With PBEsol, we obtain for TiTaN2 (space group P3m1) (+1.6% biaxial strain in the (0001) plane) a D(E) averaged from about 0.2 eV below to about 0.2 eV above EF of 0.657 states/eV per atom, an average Fermi velocity of 2.933 10⁵ m/s, a total energy per atom referenced to zero strain of 4.354 meV per atom and a ⟨σ∥⟩ (tension positive) of 3.974 GPa.

Calculations on NbCrGe (space group #189) (under uniaxial strain of +4.5% in the [0001] direction) with PBE (remark: doubtful) yield a D(E) averaged from about 0.2 eV below to about 0.2 eV above EF of 0.630 states/eV per atom.

With PBEsol, we obtain for perovskite-type YRh₃B (space group #221) ((110)-plane biaxial strain: +1.5%) a D(E) averaged from about 0.2 eV below to about 0.2 eV above EF of 0.697 states/eV per atom, a total energy per atom referenced to zero strain of 6.662 meV per atom and a ⟨σ∥⟩ (tension positive) of 4.932 GPa.

Calculations on an isolated sheet of TaWS₄ (strained +1.2% along both in-plane axes) with PBE yield a D(E) averaged from about 0.2 eV below to about 0.2 eV above EF of 0.384 states/eV per atom, a total energy per atom referenced to zero strain of 4.500 meV per atom and a mean in-plane stress (σxx + σyy)/2 (negative in compression) of 1.861 N/m.

Calculations on NiSi₂ (space group #225) ((110)-plane biaxial strain: +3%) with RPBE yield a D(E) averaged from about 0.2 eV below to about 0.2 eV above EF of 0.316 states/eV per atom and an average Fermi velocity of 6.323 10⁵ m/s.

Calculations on W3GeSi5 (space group Cm) with AM05 yield a D(E) averaged from about 0.2 eV below to about 0.2 eV above EF of 0.100 states/eV per atom.

Calculations on HfTiN₂ (space group #164) (at the lattice parameters of HfMoN₂) with WC yield a D(E) averaged from about 0.2 eV below to about 0.2 eV above EF of 0.532 states/eV per atom and an average Fermi velocity of 4.240 10⁵ m/s.

Calculations on Cr3Si (space group Pm-3n) (+2% biaxial strain in the (110) plane, other dimensions held) with SCAN yield a D(E) averaged from about 0.2 eV below to about 0.2 eV above EF of 0.683 states/eV per atom.

With PBE, we obtain for KB₂C₆ (space group #38) (under uniaxial strain of +1% in the [010] direction) a D(E) averaged from about 0.2 eV below to about 0.2 eV above EF of 0.227 states/eV per atom and a σ_uniaxial (tensile > 0) of 3.252 GPa.

With revTPSS, we obtain for ZrGe (space group #62) a D(E) averaged from about 0.2 eV below to about 0.2 eV above EF of 0.222 states/eV per atom.

Calculations on CoNi₃Ge₂Si₂ (space group #99) (under uniaxial strain of +1.6% in the [001] direction, other dimensions fixed) with SCAN yield a D(E) averaged from about 0.2 eV below to about 0.2 eV above EF of 0.196 states/eV per atom.

With LDA, we obtain for an isolated sheet of Sn₂Cd₂P₂IBr (at the lattice parameters of Sn₂Ge₂P₂IBr) a D(E) averaged from about 0.2 eV below to about 0.2 eV above EF of 0.196 states/eV per atom.

With PBEsol, we obtain for PdNiGe₂ (space group #31) ((001)-plane biaxial strain: -1.2%) a D(E) averaged from about 0.2 eV below to about 0.2 eV above EF of 0.319 states/eV per atom, a total energy per atom referenced to zero strain of 2.823 meV per atom and a ⟨σ∥⟩ (tension positive) of -2.500 GPa.

With PBE, we obtain for PbRuP₂ (space group #160) a D(E) averaged from about 0.2 eV below to about 0.2 eV above EF of 0.675 states/eV per atom and an average Fermi velocity of 4.487 10⁵ m/s.

Calculations on VWO₅ (space group #107) with PBE yield a D(E) averaged from about 0.2 eV below to about 0.2 eV above EF of 0.308 states/eV per atom.

With PBE+rVV10L, we obtain for B2 AlRu a D(E) averaged from about 0.2 eV below to about 0.2 eV above EF of 0.805 states/eV per atom and an average Fermi velocity of 5.499 10⁵ m/s.

Calculations on GaBNSb (space group R3m) with r2SCAN+rVV10 yield a D(E) averaged from about 0.2 eV below to about 0.2 eV above EF of 0.200 states/eV per atom.

With LDA, we obtain for HgZn₂PSb (space group #99) (at the lattice parameters of HgZn₂PAs) (remark: doubtful) a D(E) averaged from about 0.2 eV below to about 0.2 eV above EF of 0.352 states/eV per atom.

Calculations on Ta4OsFe2Ir (space group R-3m) (-2.4% uniaxial strain along [0001]) with PW91 yield a D(E) averaged from about 0.2 eV below to about 0.2 eV above EF of 0.805 states/eV per atom, a spin polarization near EF of 25.38 % and a largest local spin magnetic moment μ_spin of 1.825 Bohr magnetons.

Calculations on SrSnPb2 (space group P4/mmm) with PBE+D3(BJ) (remark: doubtful) yield a D(E) averaged from about 0.2 eV below to about 0.2 eV above EF of 0.371 states/eV per atom and an average Fermi velocity of 4.942 10⁵ m/s.

With PBE, we obtain for CoCuAl (space group #74) (at 12 gigapascals) a D(E) averaged from about 0.2 eV below to about 0.2 eV above EF of 0.559 states/eV per atom, a spin polarization near EF of -26.45 % and a largest local spin magnetic moment μ_spin of 0.939 Bohr magnetons.

Calculations on Ga₃AlN₃Sb (space group #156) with PBE yield a D(E) averaged from about 0.2 eV below to about 0.2 eV above EF of 0.153 states/eV per atom.

Calculations on SrRuO₃ (space group #74) with revPBE yield a D(E) averaged from about 0.2 eV below to about 0.2 eV above EF of 0.382 states/eV per atom, a spin polarization near EF of -54.15 % and a largest local spin magnetic moment μ_spin of 1.052 Bohr magnetons. In experiments on SrRuO3 (Pnma), the ordered moment is 1.4 μB (for Ru, neutron powder diffraction).

With PBEsol, we obtain for WMoN₂ (space group #25) (remark: doubtful: the average over energy may be far from the value at the Fermi level itself, and can even change the other way) a D(E) averaged from about 0.2 eV below to about 0.2 eV above EF of 0.509 states/eV per atom.

With r2SCAN+rVV10, we obtain for ZrTaC₂ (space group #166) (under uniaxial strain of +2.4% in the [0001] direction) a D(E) averaged from about 0.2 eV below to about 0.2 eV above EF of 0.269 states/eV per atom and an average Fermi velocity of 7.769 10⁵ m/s.

Calculations on Sr2SbVO6 (space group P4/mmm) with revPBE yield a D(E) averaged from about 0.2 eV below to about 0.2 eV above EF of 0.236 states/eV per atom, a spin polarization near EF of 78.82 % and a largest local spin magnetic moment μ_spin of 1.442 Bohr magnetons.

Calculations on CsCl-type TiNi with TPSS yield a D(E) averaged from about 0.2 eV below to about 0.2 eV above EF of 1.383 states/eV per atom and an average Fermi velocity of 3.432 10⁵ m/s.

With vdW-DF-cx, we obtain for TiNb₂CN₂ (space group #164) a D(E) averaged from about 0.2 eV below to about 0.2 eV above EF of 0.416 states/eV per atom.

With r2SCAN+rVV10, we obtain for VSn₂ (space group #181) a D(E) averaged from about 0.2 eV below to about 0.2 eV above EF of 0.242 states/eV per atom, a spin polarization near EF of -82.97 % and a largest local spin magnetic moment μ_spin of 1.154 Bohr magnetons.

With PBEsol, we obtain for Ca₆BiSiN₂ (space group #225) a D(E) averaged from about 0.2 eV below to about 0.2 eV above EF of 0.508 states/eV per atom, a modulus of rigidity (Hill average) of 46.38 GPa, a Hill-averaged Young's modulus of 110.9 GPa, a second-order elastic constant C11 of 122.2 GPa, a second-order elastic constant C12 of 29.93 GPa and a second-order elastic constant C44 of 46.53 GPa.

With PBE, we obtain for WMo3Ru4 (space group P-6m2) a D(E) averaged from about 0.2 eV below to about 0.2 eV above EF of 0.903 states/eV per atom.

With PBEsol, we obtain for Co₂Ag₃Al (space group #10) (at the lattice parameters of Co₂Ag₃Cu) a D(E) averaged from about 0.2 eV below to about 0.2 eV above EF of 0.957 states/eV per atom, a spin polarization near EF of -66.57 % and a largest local spin magnetic moment μ_spin of 1.458 Bohr magnetons.